DFT results

compound	space group	system	experiment	functional	remark	average volume per atom [A^3/atom]
Cu1 Ir1 Nb1 Ru1	Pmmm, orthorhombic	(001) biaxial strain, ε = +1.2%	-	r2SCAN	-	14.4
Mn1 Na1 O6 Si2	C2/c, monoclinic	spin-polarized, FM	Mn1 Na1 O6 Si2 (C2/c): volume = 10.60 Å³/atom (diffraction)	r2SCAN	-	10.6
Ag8 Ni1	I4/mmm, tetragonal	-	-	EAM (force field)	-	16.6
rhombohedral phosphorus	-	(0001) biaxial strain, ε = -3%	unstrained P (Cmce): volume = 19.03 Å³/atom (293 K, diffraction)	r2SCAN+rVV10	-	15.4
Al2 Ca3 Ga4	C2/m, monoclinic	-	-	MS-PBEl	-	22.9
Ag3AsO4 (silver arsenate)	R3c, rhombohedral	-	Ag3AsO4 (P-43n): volume = 14.31 Å³/atom (diffraction)	HSE06	doubtful	14.8
In1 Ni3 S2 Sn1	R-3m, rhombohedral	(0001) biaxial strain, ε = +0.75%	-	HSE06	-	16.2
Mo2 S2 Se1 Te1	P3m1, trigonal	(0001) biaxial strain, ε = -2%	-	r2SCAN+rVV10	-	19.7
Cr1 F5 Mg1	C2/c, monoclinic	-	-	PBEsol	-	11.9
Al1 N4 P1 Zn2	I-4, tetragonal	-	-	MACE-MPA-0 (machine-learned potential)	-	10.7
Hf1 In2 Pt12 Zr1	I4/mmm, tetragonal	-	-	PET-MAD-S 1.6 (machine-learned potential)	-	16.2
Ba2PtCu	R3m	-2.25% biaxial strain in the (0001) plane	-	PET-OMat-S (machine-learned potential)	-	36.2
Br2 Cs2 F4 Hf1	C2/m, monoclinic	(001) biaxial strain, ε = +3%	-	r2SCAN	-	29.3
Co5 Ti1	F-43m, cubic	(001) biaxial strain, ε = +2.25%	-	MACE-MPA-0 (machine-learned potential)	-	12.2
Co2AgCu	Cm	-	-	PBEsol	-	12.3
hexagonal Gd2O3	P-3m1	+0.5% biaxial strain in the (10-10) plane	unstrained Gd2O3 (Ia-3): volume = 15.80 Å³/atom (293 K, diffraction)	SOGGA11	-	14.4